Within PET-OMat-S (machine-learned potential), SrHfCuAs2 (I-4m2) is found to have a bulk modulus B0 of 58 GPa.
Sc6BiSb2S3 (#12) was studied in DFT (PBEsol), where its density of states N(E) averaged over approximately EF ± 0.4 eV equals 0.499 states/eV per atom, its shear modulus (VRH average) equals 49.60 GPa, its VRH Young's modulus equals 124.9 GPa, its highest Γ-point phonon frequency of the simulation cell equals 315.9 cm⁻¹, its ΔE_mix vs. R-3m Sc2BiS and R-3m Sc2SbS equals 2.059 meV per atom and its ν_VRH equals 0.259.
Within HSE06 hybrid DFT, Ba2PdCu (R3m) is found to have a density of states N(E) averaged over approximately EF ± 0.2 eV of 0.707 states/eV per atom.
Nb2WTiC4 (#8) was studied in DFT (PBEsol), where its mean atomic volume equals 10.9 Å³/atom.
ordered Ga0.75Al0.25P0.75As0.25 (#8) was studied in DFT-LDA, where its enthalpy of formation equals -0.45 eV/atom.
Mo3Se3S2Te (#1) (in the unit cell of Hf3Se3S2Te) was studied in r2SCAN+rVV10 (remark: without LO-TO splitting), where its highest phonon wavenumber at q = 0 (without LO–TO splitting) equals 445 cm⁻¹.
Within HSE06 hybrid DFT, BaLuO6Cl (#149) is found to have a calculated smallest direct gap of 3.009 eV.
KRbTiF4Cl2 (#8) was studied in mBEEF, where its mean atomic volume equals 20.9 Å³/atom.
Within HSE06 hybrid DFT, NbP2 (#12) (+3.6% uniaxial deformation along [010]) is found to have a calculated energy band gap of 0.00 eV.
Within MACE-MPA-0 (machine-learned potential), Cu2ZnGeTe4 (#121) (-1.5% uniaxial deformation along [110]) is found to have a mean atomic volume of 28.2 Å³/atom.
Tl4H4TeSe3 (#1) was studied in r2SCAN+rVV10 (remark: doubtful: it includes the strain energy of another functional's geometry), where its ΔE_mix vs. P-1 TlHSe and P-1 TlHTe equals 3.484 meV per atom.
Within DFT (PBEsol), delafossite CuGaO2 (#166) (+0.8% uniaxial deformation along [0001]) (remark: without LO-TO splitting) is found to have a highest phonon wavenumber at q = 0 (without LO–TO splitting) of 693 cm⁻¹. Experiment gives unstrained CuGaO2 (rhombohedral delafossite, R-3m) a highest zone-centre phonon of 729 cm⁻¹ (Raman spectroscopy).
Within DFT (PBEsol), Hf2TiIr9 (#164) is found to have a bulk modulus B0 of 316 GPa.
Within DFT (PBEsol), Hf4Ni (#87) (at 6 GPa) is found to have a frequency of the lowest Γ-point optical mode (negative values denote imaginary frequencies) of 56.50 cm⁻¹.
BaCuAs2 (#166) was studied in r2SCAN meta-GGA, where its enthalpy of formation equals -0.44 eV/atom.
NbMn4Pb (F-43m) was studied in DFT (PBEsol), where its bulk modulus B0 equals 200 GPa.
Within r2SCAN+rVV10, GeBi2Te4 (#166) (-2.4% uniaxial deformation along [1-100]) is found to have a length of lattice vector c of 42.38 Å, a mass per unit volume of 7.373 g/cm^3, a mean nearest-neighbor separation of 3.005 Å, a minimum distance from Te to its nearest neighbors of 2.971 Å, a largest Te–ligand distance in the first coordination shell of 3.256 Å and a ⟨ε⊥⟩ of 0.768 %. When unstrained GeBi2Te4 (R-3m) is measured, a = 4.328, c = 41.358 Å (powder XRD). When unstrained GeBi2Te4 (trigonal, R-3m) is measured, the density is 7.512 g/cm³ (calculated from X-ray cell).
ordered In0.75Ga0.25Se0.5S0.5 (#160) (+2% biaxial strain parallel to (0001), zero out-of-plane strain) was studied in rev-vdW-DF2, where its calculated energy band gap equals 0.23 eV.
ordered GaP0.25As0.5Sb0.25 (#82) (-3% uniaxial deformation along [110]) was studied in r2SCAN meta-GGA, where its mean atomic volume equals 23.1 Å³/atom.
Within DFT (PBEsol), Ga2AlSbTe3 (#8) is found to have a frequency of the lowest Γ-point optical mode (negative values denote imaginary frequencies) of 25.40 cm⁻¹.
FeB-type MnB was studied in optB88-vdW, where its calculated energy band gap equals 0.00 eV. In experiments on MnB (Pnma), the band gap is 0 eV (a metal, no gap).
Bi2Sb2SSeTe4 (Cm) (-1% uniaxial strain along [001]) was studied in DFT-LDA, where its calculated smallest direct gap equals 0.478 eV.
Within r2SCAN+SOC, TaWMo2N4 (#164) (at 12 GPa) is found to have a calculated energy band gap of 0.00 eV.
Within r2SCAN meta-GGA, Y2LuAlO (#123) (at 10 GPa) is found to have a ΔV/V0 of -8.838 %.